{"formula": "tetragonal SrCaNb2O6", "sg": "No. 123", "case": "2/2 SL", "xc": "r2SCAN", "energy of formation [eV per atom]": -3.03}
{"formula": "hexagonal CeAuSi", "sg": "No. 186", "xc": "MACE-MPA-0 (machine-learned potential)", "shear modulus (Hill average) [GPa]": 41.08, "Young's modulus (Hill average) [GPa]": 103.8, "elastic constant C11 [GPa]": 154.0, "elastic constant C12 [GPa]": 53.93, "elastic constant C13 [GPa]": 47.91, "elastic constant C33 [GPa]": 83.66}
{"formula": "rhombohedral NbS2", "sg": "No. 166", "experiment": "NbS2 (phase not stated): density 4.4 g/cm³", "xc": "r2SCAN+D3(BJ)", "lattice constant a [Å]": 3.366, "lattice constant c [Å]": 18.07, "density [g/cm³]": 4.412, "mean distance to the nearest neighbour [Å]": 2.471, "mean distance from S to its 3 nearest neighbours [Å]": 2.471}
{"formula": "orthorhombic Fe2CoNi2Ir7", "sg": "No. 35", "case": "2/2 SL", "xc": "PBEsol+DMFT", "largest lasting moment of a d shell in the paramagnet [μB]": 1.643, "largest instantaneous moment of a d shell [μB]": 2.312, "mass enhancement of the quasiparticles": 1.966}
{"formula": "MnNiN", "sg": "P2/m", "case": "1 + 1 superlattice", "xc": "optB86b-vdW", "net moment [μB per atom]": 0.49}
{"formula": "monoclinic Zn2SnGeAs4", "sg": "No. 7", "case": "2/2 SL", "xc": "HSE06", "remark": "doubtful: a label or description may not fit the structure that was computed", "mean distance from Sn to its 4 nearest neighbours [Å]": 2.593, "mean distance from Ge to its 4 nearest neighbours [Å]": 2.464}
{"formula": "tetragonal Ti2Co4CuRh", "sg": "No. 123", "case": "1/1 SL", "xc": "LDA", "remark": "doubtful", "volume [Å³ per atom]": 11.3}
{"formula": "hexagonal Pu2Ir3Rh3B4", "sg": "No. 191", "case": "1/1 SL", "xc": "PBEsol", "density of states within about 0.4 eV of the Fermi level [states/eV per atom]": 1.071, "spin polarisation near the Fermi level [%]": 74.12, "shear modulus (Hill average) [GPa]": 119.1, "Young's modulus (Hill average) [GPa]": 308.4, "elastic constant C11 [GPa]": 390.4, "elastic constant C12 [GPa]": 156.2}
{"formula": "cubic CdAlPd2", "sg": "No. 225", "xc": "r2SCAN", "density of states within about 0.4 eV of the Fermi level [states/eV per atom]": 0.349}
{"formula": "orthorhombic AgGaSeS", "sg": "No. 25", "case": "1/1 SL", "xc": "LDA", "energy of formation [eV per atom]": -0.45}
{"formula": "α-AgGaO2", "sg": "No. 166", "xc": "HSE06", "energy of formation [eV per atom]": -1.32}
{"formula": "hexagonal HfZrCu2Ga2", "sg": "No. 187", "case": "2/2 SL", "xc": "PBEsol", "volume [Å³ per atom]": 15.9}
{"formula": "L11 PtAg", "xc": "EAM (force field)", "volume [Å³ per atom]": 15.3}
{"formula": "monoclinic CaCuAuSn2", "sg": "No. 13", "case": "2/2 SL", "xc": "r2SCAN", "density [g/cm³]": 7.821, "mean distance to the nearest neighbour [Å]": 2.739, "lattice constant a [Å]": 4.944, "lattice constant b [Å]": 8.765, "lattice constant c [Å]": 11.13, "β of the conventional cell [°]": 108.7}
{"formula": "cubic VRu3", "sg": "No. 221", "xc": "r2SCAN", "volume [Å³ per atom]": 13.4}
{"formula": "monoclinic Pt2SnGeO2", "sg": "No. 7", "case": "2/2 SL", "xc": "PBEsol", "mean electron mass [electron masses]": 0.28}
{"formula": "CaO2", "sg": "I4/mmm", "experiment": "formation enthalpy -157.5 kcal/mol, or -2.277 eV/atom", "xc": "MACE-MPA-0 (machine-learned potential)", "energy of formation [eV per atom]": -2.06}
{"formula": "monoclinic Ti2CdAu", "sg": "No. 11", "case": "2/2 SL", "xc": "PBEsol", "volume [Å³ per atom]": 17.1}
{"formula": "TaNbS4", "sg": "P-3m1", "case": "2 + 2 superlattice", "xc": "MN15-L", "density of states within about 0.4 eV of the Fermi level [states/eV per atom]": 0.485}
{"formula": "tetragonal AgIn3As2Se2", "sg": "No. 115", "xc": "PET-OMAD-S (machine-learned potential)", "bulk modulus [GPa]": 52}
{"formula": "tetragonal FeIr2Co", "sg": "No. 123", "xc": "r2SCAN+rVV10", "remark": "doubtful", "shear modulus (Hill average) [GPa]": 99.49, "Young's modulus (Hill average) [GPa]": 250.8, "elastic constant C11 [GPa]": 232.6, "elastic constant C12 [GPa]": 97.09, "elastic constant C13 [GPa]": 172.9, "elastic constant C33 [GPa]": 313.8}
{"formula": "TiCuAu", "sg": "P6/mmm", "case": "1 + 1 superlattice", "xc": "PET-OMat-S (machine-learned potential)", "elastic constant C44 [GPa]": 22.90, "Poisson's ratio (Hill average)": 0.359, "longitudinal speed of sound in a polycrystal [km/s]": 4.172, "transverse speed of sound in a polycrystal [km/s]": 1.958, "elastic Debye temperature [K]": 263.1}
{"formula": "L12 FePt3", "sg": "No. 221", "experiment": "formation enthalpy -82.78 kJ/mol (high-temperature direct synthesis calorimetry)", "xc": "RPA@PBEsol", "remark": "not the ground state; doubtful: it includes the strain energy of another functional's geometry", "energy of formation [eV per atom]": -0.30}
{"formula": "trigonal Cs2MoI6", "sg": "No. 164", "xc": "r2SCAN", "net moment [μB per atom]": 0.22}